DFT results

orthorhombic iron monoaluminide [Imma]
functional: r2SCAN meta-GGA
mean atomic volume: 12.8 Å³/atom
observed: FeAl (Pm-3m): volume = 12.32 Å³/atom (diffraction)

orthorhombic Zr3Pt2CuInSn2 [Imm2], neutral Cu vacancy (V_Cu)
functional: r2SCAN meta-GGA
vacancy-induced change in total magnetic moment: 0.95 μB

monoclinic Li3BaCaPN4 [Cc]
functional: an optimally tuned hybrid (PBE-based)
tuned short-range exact-exchange mixing parameter: 20.0 %
second central moment of the Wannier function used in the tuning procedure: 3.18 Å²

tetragonal CsLaIr4Si4 [P4/nmm]
functional: r2SCAN meta-GGA
K_0: 69 GPa

L21 Co2MnSb, (331) slab
functional: r2SCAN meta-GGA
surface energy: 1.83 J m⁻²

orthorhombic MgInO(PO4) [Pnma]
functional: r²SCAN+rVV10
ΔE_f: -2.52 eV atom⁻¹

orthorhombic Er2RhSi2B [Fddd], (011) slab
functional: r²SCAN+rVV10
surface energy: 1.55 J m⁻²

tetragonal Si2Te3Se [I-4]
functional: r2SCAN meta-GGA
shear elastic modulus: 2 GPa
Young's modulus: 5 GPa

ZnGaGeN3 [Cc]
functional: HSE06 hybrid DFT
theoretical VBM–CBM gap: 3.24 eV
observed: ZnGaGeN3 (alloy, P63mc): band gap = 3.03 eV (diffuse reflectance)

tetragonal Tm6Ni3Zn2 [I4/mmm]
functional: r2SCAN meta-GGA
shear elastic modulus: 39 GPa
Young's modulus: 99 GPa

trigonal Al2Si2O7 [P-31m]
functional: r2SCAN meta-GGA
K_0: 183 GPa

Ba7SiO4(BO3)3Br [P63mc]
functional: r²SCAN+U ΔSCF, scaled to measurement
remark: in a strongly distorted host
estimated lowest 4f→5d absorption energy of Ce³⁺: 3.61 eV